According to r2SCAN meta-GGA, Ca3Cu2O4Cl2 (space group I4/mmm) has a lattice constant a of 3.847 Å, a lattice constant c of 21.44 Å, a density of 4.000 g/cm³, a mean distance to the nearest neighbour of 2.235 Å, a shortest distance from O to its first shell of neighbours of 1.925 Å and a longest distance from O to its first shell of neighbours of 1.925 Å. Experimentally, it has a = 3.861, c = 21.349 Å (powder X-ray diffraction).
At the r2SCAN meta-GGA level, BaScB2O6 (space group R-3, rhombohedral) shows a lattice constant a of 5.195 Å, a lattice constant c of 16.84 Å, a density of 3.796 g/cm³ and a mean distance to the nearest neighbour of 1.591 Å.
According to r2SCAN meta-GGA, In6Al2Sb3As5 (space group R3m) (at 1 GPa) has a lattice constant a of 4.342 Å, a lattice constant c of 85.25 Å, a density of 5.307 g/cm³, a mean distance to the nearest neighbour of 2.620 Å, a shortest distance from In to its first shell of neighbours of 2.619 Å and a longest distance from In to its first shell of neighbours of 2.810 Å.
According to r2SCAN meta-GGA, the barium aluminum tin oxide BaAl2SnO6 (space group P4/mmm, tetragonal) (external pressure of 4 GPa) has a lattice constant a of 3.775 Å, a lattice constant c of 7.331 Å, a density of 6.454 g/cm³, a mean distance to the nearest neighbour of 1.993 Å, a shortest distance from O to its first shell of neighbours of 1.771 Å and a longest distance from O to its first shell of neighbours of 1.896 Å.
At the r2SCAN+D3(BJ) level, C14H16Cu2N8S4 (space group P-1, triclinic) (external pressure of 2 GPa) shows a lattice constant a of 6.875 Å, a lattice constant b of 8.114 Å, a lattice constant c of 8.565 Å, a density of 2.147 g/cm³, a mean distance to the nearest neighbour of 1.223 Å and a shortest distance from C to its first shell of neighbours of 1.077 Å. Experiment gives C14H16Cu2N8S4 (P-1) a = 7.668, b = 8.251, c = 8.861 Å (100 K, X-ray diffraction, on the paper's own axes).
According to r2SCAN meta-GGA, PdTaF6 (space group Fm-3m) has a lattice constant a of 8.582 Å, a density of 4.218 g/cm³, a mean distance to the nearest neighbour of 1.967 Å, a shortest distance from F to its first shell of neighbours of 1.908 Å and a longest distance from F to its first shell of neighbours of 1.908 Å.
According to r2SCAN meta-GGA, Zn3Hg2S4Te (space group Imm2, orthorhombic) ((001) in-plane biaxial strain of +1.6%) has a lattice constant a of 4.094 Å, a lattice constant b of 4.133 Å, a lattice constant c of 28.24 Å, a density of 5.929 g/cm³, a mean distance to the nearest neighbour of 2.440 Å and a shortest distance from Te to its first shell of neighbours of 2.602 Å.
At the r2SCAN meta-GGA level, the Co-Pd compound Co3Pd (space group P6_3/mmc, hexagonal) (ferromagnetic (0001) sheets with alternating magnetization) shows a lattice constant a of 5.115 Å, a lattice constant c of 4.239 Å, a density of 9.794 g/cm³ and a mean distance to the nearest neighbour of 2.486 Å.
According to r2SCAN meta-GGA, W4Cr9 (space group R-3m) (-0.8% biaxial strain in the (0001) plane) has a lattice constant a of 4.683 Å, a lattice constant c of 26.16 Å, a density of 12.06 g/cm³, a mean distance to the nearest neighbour of 2.441 Å, a shortest distance from W to its first shell of neighbours of 2.692 Å and a longest distance from W to its first shell of neighbours of 2.934 Å.
At the GGA-PBEsol level, the Fe-Pb compound Fe5Pb (space group P4/mmm, tetragonal) (spin polarization neglected) shows a lattice constant a of 2.913 Å, a lattice constant c of 8.711 Å, a density of 10.92 g/cm³ and a mean distance to the nearest neighbour of 2.435 Å.
According to HSE06+D3, C2H8ClN5O (space group P-1) (at 2 GPa) has a lattice constant a of 5.915 Å, a lattice constant b of 5.991 Å, a lattice constant c of 8.603 Å, a density of 1.738 g/cm³, a mean distance to the nearest neighbour of 1.135 Å and a shortest distance from O to its first shell of neighbours of 0.975 Å.
At the GGA-PBEsol level, the La-Rh-Cu-Au compound La4Rh2Cu3Au (space group Cm, monoclinic) shows a lattice constant a of 10.22 Å, a lattice constant b of 4.017 Å, a lattice constant c of 11.29 Å, a density of 8.759 g/cm³, a mean distance to the nearest neighbour of 2.707 Å and a β of the conventional cell of 110.0 °.
According to r2SCAN+D3(BJ), C7H10O5 (space group P1) (at 2 GPa) has a lattice constant a of 4.852 Å, a lattice constant b of 5.282 Å, a lattice constant c of 6.832 Å, a density of 1.759 g/cm³, a mean distance to the nearest neighbour of 1.115 Å and a shortest distance from C to its first shell of neighbours of 1.086 Å.
At the r2SCAN meta-GGA level, the Ti-Rh compound Ti8Rh (space group I4/mmm, tetragonal) (external pressure of 12 GPa) shows a lattice constant a of 9.578 Å, a lattice constant c of 2.978 Å, a density of 5.905 g/cm³, a mean distance to the nearest neighbour of 2.666 Å and a mean distance from the Rh site to its 14 nearest neighbours of 2.854 Å.
At the r2SCAN+rVV10 level, Nb2Sn3SSe9 (space group P3m1) shows a lattice constant a of 3.690 Å, a lattice constant c of 30.90 Å, a density of 5.855 g/cm³, a mean distance to the nearest neighbour of 2.651 Å, a shortest distance from Nb to its first shell of neighbours of 2.640 Å and a longest distance from Nb to its first shell of neighbours of 2.641 Å.
According to r2SCAN meta-GGA, the Sc-Pd-Cu-Ga compound Sc4PdCu2Ga (space group R-3m, rhombohedral) has a lattice constant a of 4.642 Å, a lattice constant c of 22.80 Å, a density of 5.656 g/cm³, a mean distance to the nearest neighbour of 2.823 Å, a shortest distance from Cu to its first shell of neighbours of 2.812 Å and a longest distance from Cu to its first shell of neighbours of 3.322 Å.
At the r2SCAN+D3(BJ) level, C14H12N2Se4 (space group P-1) (at 2 GPa) shows a lattice constant a of 4.249 Å, a lattice constant b of 8.842 Å, a lattice constant c of 9.257 Å, a density of 2.572 g/cm³ and a mean distance to the nearest neighbour of 1.213 Å.
At the r2SCAN meta-GGA level, the Nb-Ni compound Nb7Ni (space group R-3m, rhombohedral) shows a lattice constant a of 9.245 Å, a lattice constant c of 11.10 Å, a density of 8.600 g/cm³, a mean distance to the nearest neighbour of 2.750 Å, a shortest distance from Nb to its first shell of neighbours of 2.683 Å and a longest distance from Nb to its first shell of neighbours of 3.272 Å.
According to GGA-PBEsol, the samarium titanium aluminum nitride SmTi2AlN (space group P4/mmm, tetragonal) (external pressure of 3 GPa) has a lattice constant a of 4.147 Å, a lattice constant c of 4.653 Å, a density of 5.957 g/cm³, a mean distance to the nearest neighbour of 2.296 Å, a shortest distance from Sm to its first shell of neighbours of 2.327 Å and a longest distance from Sm to its first shell of neighbours of 2.327 Å.
According to GGA-PBEsol, the Nb-Mo-Co compound NbMoCo (space group Cm, monoclinic) (I4mm ordered phase) has a lattice constant a of 3.794 Å, a lattice constant b of 3.788 Å, a lattice constant c of 6.226 Å, a density of 9.656 g/cm³ and a mean distance to the nearest neighbour of 2.591 Å.
According to r2SCAN meta-GGA, HfZr2PdNi3As4 (space group Pm) has a lattice constant a of 6.510 Å, a lattice constant b of 3.839 Å, a lattice constant c of 7.261 Å, a density of 8.633 g/cm³, a mean distance to the nearest neighbour of 2.473 Å and a β of the conventional cell of 91.34 °.
At the r2SCAN meta-GGA level, Sc4Mn2Fe2Si3Ge (space group Pm, monoclinic) ((010) in-plane biaxial strain of -3%) shows a lattice constant a of 6.477 Å, a lattice constant b of 3.921 Å, a lattice constant c of 7.444 Å, a density of 4.904 g/cm³, a mean distance to the nearest neighbour of 2.546 Å and a shortest distance from Ge to its first shell of neighbours of 2.505 Å.
According to r2SCAN meta-GGA, the lanthanum yttrium scandium phosphide LaY2ScP4 (space group P2/m, monoclinic) has a lattice constant a of 6.977 Å, a lattice constant b of 4.037 Å, a lattice constant c of 6.989 Å, a density of 4.343 g/cm³ and a mean distance to the nearest neighbour of 2.824 Å.
At the r2SCAN meta-GGA level, the Ti-Ga compound TiGa2 (space group Cmmm, orthorhombic) (-1.2% uniaxial deformation along [010]) shows a lattice constant a of 3.864 Å, a lattice constant b of 11.99 Å, a lattice constant c of 3.971 Å, a density of 6.760 g/cm³, a mean distance to the nearest neighbour of 2.649 Å and a shortest distance from Ti to its first shell of neighbours of 2.661 Å.
At the GGA-PBEsol level, CsCl-type MnPd ((111) in-plane biaxial strain of -1%) (remark: not the ground state) shows a lattice constant a of 3.056 Å, a density of 9.392 g/cm³, a mean distance to the nearest neighbour of 2.636 Å, a shortest distance from Mn to its first shell of neighbours of 2.636 Å, a longest distance from Mn to its first shell of neighbours of 2.676 Å and a strain normal to the (111) plane of 0.689 %. Experimentally, unstrained MnPd (Pm-3m) has a = 3.15 Å (diffraction).
At the GGA-PBEsol level, the Mn-Fe compound MnFe2 (space group Fmmm, orthorhombic) ((001) in-plane biaxial strain of -0.8%) shows a lattice constant a of 2.738 Å, a lattice constant b of 3.882 Å, a lattice constant c of 11.97 Å, a density of 8.701 g/cm³, a mean distance to the nearest neighbour of 2.375 Å and a shortest distance from Mn to its first shell of neighbours of 2.375 Å.
At the r2SCAN+D3(BJ) level, Ti2Ta2Se7Te (space group Pm, monoclinic) shows a lattice constant a of 6.128 Å, a lattice constant b of 3.527 Å, a lattice constant c of 12.58 Å, a density of 6.951 g/cm³, a mean distance to the nearest neighbour of 2.580 Å and a β of the conventional cell of 90.07 °.
According to r2SCAN meta-GGA, the La-Ir-Ga compound La4Ir3Ga (space group Pmm2, orthorhombic) (external pressure of 3 GPa) has a lattice constant a of 4.018 Å, a lattice constant b of 4.402 Å, a lattice constant c of 10.89 Å, a density of 10.36 g/cm³, a mean distance to the nearest neighbour of 2.817 Å and a mean distance from the Ga site to its 2 nearest neighbours of 2.589 Å.
At the r2SCAN meta-GGA level, the V-Au-Zn compound V2Au3Zn (space group P4/mmm, tetragonal) shows a lattice constant a of 2.879 Å, a lattice constant c of 11.55 Å, a density of 13.15 g/cm³ and a mean distance to the nearest neighbour of 2.786 Å.
At the r2SCAN meta-GGA level, the Mn-Co compound Mn3Co (space group P6_3/mmc, hexagonal) (external pressure of 2 GPa) shows a lattice constant a of 4.908 Å, a lattice constant c of 3.897 Å, a density of 9.139 g/cm³, a mean distance to the nearest neighbour of 2.398 Å and a mean distance from the Co site to its 12 nearest neighbours of 2.443 Å.
At the r2SCAN meta-GGA level, D019 Ti3Sn ((0001) in-plane biaxial strain of -2%) shows a lattice constant a of 5.773 Å, a lattice constant c of 4.811 Å, a density of 6.274 g/cm³, a mean distance to the nearest neighbour of 2.869 Å, a shortest distance from Ti to its first shell of neighbours of 2.863 Å and a longest distance from Ti to its first shell of neighbours of 2.934 Å. Experiment gives unstrained Ti3Sn (P63/mmc) a density of 6 g/cm³. Experiment gives unstrained Ti3Sn (hexagonal D0_19, P63/mmc) a = 5.916, c = 4.764 Å (literature value).
According to r2SCAN meta-GGA, the Mo-Pt-Ni compound MoPt4Ni3 (space group I4/mmm, tetragonal) (external pressure of 6 GPa) has a lattice constant a of 3.812 Å, a lattice constant c of 14.62 Å, a density of 16.46 g/cm³, a mean distance to the nearest neighbour of 2.615 Å, a shortest distance from Pt to its first shell of neighbours of 2.601 Å and a longest distance from Pt to its first shell of neighbours of 2.696 Å.